monoclinic Ag7Au2 (C2/m)
functional: PBEsol
volume per atom: 16.7 Å³/atom

tetragonal C4Cr4Mo2NbZr (I4mm)
functional: PET-OMat-S (machine-learned potential)
volume per atom: 11.6 Å³/atom

A15 SnTa3
functional: r²SCAN
volume per atom: 18.5 Å³/atom
observed: volume 18.36 Å³/atom (diffraction)

monoclinic BiCaO4Sb (Cm)
functional: r²SCAN
volume per atom: 16.8 Å³/atom